- HfZrOsAu₂ [I4mm]: r2SCAN meta-GGA (remark: the magnetic order is undecided) largest local moment 0.31 μB, μ_0M_s 0.02 T, unsigned degree of spin polarisation at EF 25 %, energy of the lowest non-ferromagnetic order relative to the ferromagnetic state 1 meV per magnetic atom
- PdCr₂O₆ [P2/m]: r2SCAN meta-GGA (remark: the magnetic order is undecided) largest local moment 1.83 μB, μ_0M_s 0.00 T, unsigned degree of spin polarisation at EF 0.00 %, energy of the lowest non-ferromagnetic order relative to the ferromagnetic state -3.3 meV per magnetic atom
- Mn2NiSn [F-43m]: r2SCAN meta-GGA largest local moment 3.85 μB, μ_0M_s 0.06 T, unsigned degree of spin polarisation at EF 4 %, energy of the lowest non-ferromagnetic order relative to the ferromagnetic state -234 meV per magnetic atom; vs measured: Mn2NiSn (alloy, Fm-3m): saturation moment per atom = 0.7 μB (3 K, SQUID M(H) extrapolated from 7 T to zero field)
- CuCrO₄ [P-1]: r2SCAN+U+rVV10 largest local moment 0.72 μB, μ_0M_s 0.00 T, energy of the lowest non-ferromagnetic order relative to the ferromagnetic state -6 meV per magnetic atom
- SrN [C2/m]: r2SCAN+rVV10 largest local moment 0.25 μB, μ_0M_s 0.00 T, energy of the lowest non-ferromagnetic order relative to the ferromagnetic state -66 meV per magnetic atom
- CeNiRhAs₂ [P4/nmm]: r2SCAN meta-GGA largest local moment 0.91 μB, μ_0M_s 0.04 T, unsigned degree of spin polarisation at EF 34 %, energy of the lowest non-ferromagnetic order relative to the ferromagnetic state -89 meV per magnetic atom
- GdHg₈P₁₅ [P1]: r2SCAN+rVV10 (remark: the magnetic order is undecided) largest local moment 7.02 μB, μ_0M_s 0.15 T, energy of the lowest non-ferromagnetic order relative to the ferromagnetic state 0.0 meV per magnetic atom
- TlGd₄Al₃Ta₂O₁₆ [Cc]: r2SCAN+rVV10 (remark: the magnetic order is undecided) largest local moment 6.86 μB, μ_0M_s 0.00 T, energy of the lowest non-ferromagnetic order relative to the ferromagnetic state -2 meV per magnetic atom
- Nb₂VS₄ [P2₁/m]: r2SCAN meta-GGA largest local moment 1.69 μB, μ_0M_s 0.00 T, unsigned degree of spin polarisation at EF 0.00 %, energy of the lowest non-ferromagnetic order relative to the ferromagnetic state -80 meV per magnetic atom
- Sc₅Os₂O₁₂ [C2/m]: r2SCAN meta-GGA largest local moment 0.69 μB, μ_0M_s 0.00 T, energy of the lowest non-ferromagnetic order relative to the ferromagnetic state -15 meV per magnetic atom
- Gd₃CuO₆ [P-1]: r2SCAN meta-GGA largest local moment 6.85 μB, μ_0M_s 0.00 T, energy of the lowest non-ferromagnetic order relative to the ferromagnetic state -4 meV per magnetic atom
- AgTi₆V₃NS₁₇ [Cm]: r2SCAN meta-GGA (remark: the magnetic order is undecided) largest local moment 1.22 μB, μ_0M_s 0.06 T, unsigned degree of spin polarisation at EF 94 %, energy of the lowest non-ferromagnetic order relative to the ferromagnetic state 1 meV per magnetic atom
- Ba3Cu2O5 [Immm]: r2SCAN meta-GGA largest local moment 0.44 μB, μ_0M_s 0.00 T, energy of the lowest non-ferromagnetic order relative to the ferromagnetic state -70 meV per magnetic atom
- ThCoGe₂ [Cmcm]: r2SCAN meta-GGA (remark: the magnetic order is undecided) largest local moment 1.06 μB, μ_0M_s 0.14 T, unsigned degree of spin polarisation at EF 24 %, energy of the lowest non-ferromagnetic order relative to the ferromagnetic state 1 meV per magnetic atom
- CsCo₈Ni₁₂N₄ [P4/mmm]: r2SCAN meta-GGA (remark: the magnetic order is undecided) largest local moment 1.65 μB, μ_0M_s 0.80 T, unsigned degree of spin polarisation at EF 84 %, energy of the lowest non-ferromagnetic order relative to the ferromagnetic state 0.0 meV per magnetic atom
- Sc2MgCo2 [P4/mbm]: r2SCAN meta-GGA largest local moment 1.40 μB, μ_0M_s 0.22 T, unsigned degree of spin polarisation at EF 12 %, energy of the lowest non-ferromagnetic order relative to the ferromagnetic state 11 meV per magnetic atom